DFT results

BaGa5, film with its surfaces parallel to the (10-10) planes, around 8 angstroms thick, outermost gallium swapped out for gold; HSE06; computed bandgap energy 0.00 eV
CaPb2Br6 [C2/m]; r2SCAN+rVV10; computed bandgap energy 3.61 eV
LaPdGeN [P4/nmm, No. 129], (100) slab, thickness t = 7.9 Å; LDA; computed bandgap energy 0.00 eV
ScGe2 [Cmcm], (100) surface, 7.7 Å film; HSE06; computed bandgap energy 0.00 eV; vs measured: bulk ScGe2 (Cmcm): band gap 0 eV (a metal, no gap)
KCaAs [P4/nmm, No. 129], (100) slab, thickness t = 10.1 Å; TASK; computed bandgap energy 2.52 eV
ScAu8Ag2, (100) film, about 14 Å thick (on the ordered crystal's own axes), with Li for the outermost Ag; HSE06; computed bandgap energy 0.00 eV
SnHg3Se4 [I-42m, No. 121], (100) slab, thickness t = 15.7 Å; HSE06; computed bandgap energy 0.70 eV
Li2MgZrSe4 [P2/m, No. 10]; TM; computed bandgap energy 0.57 eV
WFePt2 [P4/mmm], (110) surface, 7.7 Å film; HSEsol; computed bandgap energy 0.00 eV
LiGdO2 [Pnma, No. 62], (001) slab, thickness t = 7.9 Å; HSE06; computed bandgap energy 3.12 eV
RuNiSi, film with its surfaces parallel to the (001) planes, roughly 10 angstroms thick, using the ordered phase's crystallographic axes, outermost nickel atoms replaced by palladium; HSE06; computed bandgap energy 0.00 eV
ReSeTe [F-43m, No. 216]; HISS+SOC; computed bandgap energy 0.53 eV
La5RuTe4, film with its surfaces parallel to the (001) planes, roughly 10 angstroms thick, using the ordered phase's crystallographic axes, outermost ruthenium atoms replaced by iron; GGA-PBEsol; computed bandgap energy 0.00 eV
Sr2LaAg6 [P6/mmm, No. 191], (10-10) slab, thickness t = 21.3 Å; HSE06; computed bandgap energy 0.00 eV
TlNiGaF6 [P312], (11-20) surface, 10.4 Å film; HISS; computed bandgap energy 6.40 eV
Zr3Co2Ga4 [C2/m, No. 12], (010) slab, thickness t = 8.1 Å; r2SCAN+rVV10; computed bandgap energy 0.00 eV